Simulation summary

When monoclinic FeNbO4 (P2/c) is calculated with r2SCAN+U, the volume is 10.9 Å³ per atom. In the lab, FeNbO4 (P2/c) shows a volume of 10.82 Å³/atom (diffraction).